Computed values

| Formula | Space group | System | Functional | Remark | Electron affinity [eV] | experiment |
|---|---|---|---|---|---|---|
| BaTe3 | P-421m | (100) surface, 15.8 Å film | DFT-PBEsol | - | 4.1 | - |
| WMoO4 | Cm | sheet, 2 layers | PBE+D3(BJ) | - | 5.4 | - |
| (010)-oriented ordered Mg$_{0.5}$Zn$_{0.5}$O surface | C2/m, no. 12 | 7.5 Å thick | DFT-PBEsol | - | 4.0 | - |
| BiSbTe3 | R3m | sheet, 2 layers | r2SCAN+rVV10 | doubtful | 4.4 | - |
| BiTeCl (bismuth telluride chloride) | P6$_3$mc, no. 186 | sheet, 3-layer slab | PBE+D3(BJ) | doubtful | 6.6 | - |
| (11$\bar{2}$0)-oriented Mg$_2$AsCl surface | R3m, no. 160 | 4.4 Å thick | DFT-PBEsol | - | 3.7 | - |
| hexagonal H$_2$CdO$_2$ | - | sheet, 3-layer slab | PBEsol+D3(BJ) | - | 2.4 | - |
| (110)-oriented rock-salt calcium monotelluride surface | - | 6.7 Å thick | DFT-PBEsol | - | 3.0 | CaTe (Fm-3m): electron affinity 3.53 eV (temperature dependence of conductivity and thermionic emission) |
| (010)-oriented SnSi$_2$N$_4$ surface | P2$_1$/m, no. 11 | 6.1 Å thick | HSE06@PBE | - | 4.9 | - |
| MoSTe | Cm, no. 8 | sheet, 2-layer slab | PBE+D3(BJ) | doubtful | 3.6 | - |
| (11-20) Sn2KAsBr2 surface | P-6m2 | 4.2 Å film | DFT-PBEsol | - | 3.3 | - |
| WMoS$_2$Se$_2$ | Cm, no. 8 | sheet, 5-layer slab | DFT (LDA) | - | 4.4 | - |
| Al2GaP2As | P3m1 | (11-20) surface, 3.9 Å film | DFT-PBE | - | 3.7 | - |
| (11$\bar{2}$0)-oriented ferroelectric LN surface | - | 10.3 Å thick | DFT-PBEsol | - | 3.9 | LiNbO3 (R3c): electron affinity 1.5 eV |
| ordered In$_{0.5}$Ga$_{0.5}$S | R3m, no. 160 | sheet, 2-layer slab | PBE+D3(BJ) | doubtful | 4.8 | - |
| (001)-oriented KSbS$_2$ surface | C2/c, no. 15 | 5.9 Å thick | HSE06@PBE | - | 3.2 | - |
| rock-salt CsCl | Fm-3m | (110) surface, 9.7 Å film | DFT-PBEsol | - | 1.2 | - |
| (010)-oriented Ga$_3$AlN$_2$P$_2$ surface | Cm, no. 8 | 7.0 Å thick | DFT-r2SCAN | - | 3.6 | - |
| (11$\bar{2}$0)-oriented HgZnSeTe surface | R3m, no. 160 | 6.5 Å thick | DFT-HSE06 | - | 3.9 | - |
| Bi$_3$SbSeSTe$_4$ | - | sheet | DFT-PBEsol | doubtful | 4.4 | - |
| Si2GeSn | P3m1 | (11-20) surface, 4.1 Å film, hydrogen-capped | DFT-r2SCAN | - | 2.8 | - |
| (100)-oriented ordered InSe$_{0.5}$S$_{0.5}$ surface | Pmn2$_1$, no. 31 | 8.2 Å thick | HSE06@PBE | - | 4.3 | - |
| WSSe | P-3m1 | sheet, 1 layer | vdW-DF-cx | doubtful | 4.1 | - |
| (110)-oriented cubic zinc telluride surface | - | 8.6 Å thick | LDA+U | - | 3.6 | ZnTe (zincblende, F-43m): electron affinity 3.53 eV |